SnWO$_5$ in I4mm by PW91 => theoretical lowest direct bandgap 1.694 eV
InGaN2 in R3m by HSE06@PBE => theoretical lowest direct bandgap 1.175 eV [measured: In0.5Ga0.5N (alloy, wurtzite, P63mc): band gap 1.75 eV (film, 295 K, optical absorption)]
TiSi$_2$C$_3$ in P3m1 by HSE06 => theoretical lowest direct bandgap 1.888 eV
Hf3ZrS6Se2 in Pm, +3% biaxial strain in the (001) plane by PBE+D3(BJ) => theoretical lowest direct bandgap 0.771 eV